crystal	space group	lab value	method	minimum direct band gap (evGW0) [eV]
IrTeBr	No. 186	-	evGW0 from PBE	2.09
Be2(BF4)F3	No. 5	-	evGW0 from r²SCAN	14.69
layered alpha-LiAlO2	-	-	evGW0 from r²SCAN	10.55
Na3P	No. 225	-	evGW0 from r²SCAN	2.07
SiO2	I-43m	SiO2 (P42/mnm): optical gap 8.75 eV (single crystal, 290 K, optical absorption threshold)	evGW0 from PBE	10.10
gypsum (CaSO4·2H2O)	-	-	evGW0 from r²SCAN	10.07
cubic CsSnCl3	No. 221	optical gap 2.83 eV (at room temperature, by diffuse reflectance, on a powder)	evGW0 from PBE	1.82
wurtzite GaP	P63mc	GaP (P63mc): band gap 2.19 eV (nanostructure, film, 10 K, photoluminescence excitation)	evGW0 from r²SCAN	2.42
α-Si3N4	-	optical gap 5.6 eV (powder, diffuse reflectance edge)	evGW0 from r²SCAN	7.28
MgBeSi2N4	No. 4	-	evGW0 from r²SCAN	7.63
BaSeO4	No. 63	-	evGW0 from PBE	7.87
anti-CdCl2-type Cs2O	No. 166	smallest direct gap 2.2 eV (powder, 4.2 K, optical absorption)	evGW0 from PBE	3.12
anticotunnite Rb2S	-	-	evGW0 from PBE	4.11
CaTiN2	P4/nmm	-	evGW0 from r²SCAN	2.31
rocksalt SrO	No. 225	smallest direct gap 5.79 eV (NaCl type, single crystal, 2 K, direct gap at X point)	evGW0 from PBE	5.88
orthorhombic BeSiN2	No. 33	-	evGW0 from r²SCAN	7.77
NbS2Cl2	No. 12	-	evGW0 from PBE	2.88
Li4Pt5O12	No. 15	-	evGW0 from r²SCAN	3.25
Bi4CdTe7	No. 164	-	evGW0 from PBE	0.84
Cs2NaVTe4	No. 5	-	evGW0 from r²SCAN	2.21
LiSbO3	R-3	-	evGW0 from PBE	5.60
Rb3LiBe2F8	No. 164	-	evGW0 from PBE	12.35
SiPN3	No. 9	-	evGW0 from PBE	6.83
scheelite-type RbReO4	-	-	evGW0 from r²SCAN	7.82